Task: estimate the PBE+U result for MnO₇SbY₂ (Imma).
Answer: largest spin moment on one atom 3.910 μB

Q: What does DFT (LDA) give for Al₄As₃Sb (P3m1) (on the lattice of Ga4SbAs3)?
A: The calculated band gap is 0.70 eV.

Q: What does DFT-PBEsol give for Pb4Te3Se (Pm-3m) (on the lattice of Ba4Te3Se)?
A: The mean distance to the nearest neighbour is 3.431 Å and the mean distance from the Pb site to its 6 nearest neighbours is 3.431 Å.

Task: estimate the GFN1-xTB (tight binding) result for MoS₈W₃ (Pmm2) (-1% biaxial strain in the (010) plane).
Answer: volume 16.9 Å³/atom

Task: estimate the DFT-PBE result for O₄TaV (Cmmm) (-1.2% uniaxial strain along [001]).
Answer: spin polarisation near the Fermi level 90.47 %, largest spin moment on one atom 1.731 μB, energy relative to the unstrained cell 1.551 meV/atom and uniaxial stress, positive in tension -3.776 GPa

Task: estimate the DFT (LDA) result for D022 tantalum trialuminide.
Answer: volume 15.1 Å³/atom
As measured, TaAl3 (I4/mmm) has a volume of 15.75 Å³/atom (293 K, diffraction).

Q: What does DFT (r2SCAN) give for Ba₂Fe₃LaO₇ (Fmmm)?
A: The largest spin moment on one atom is 3.890 μB.

Task: estimate the DFT (r2SCAN) result for TiNb4C2N3 (R-3m) (at 7.5 GPa).
Answer: calculated band gap 0.00 eV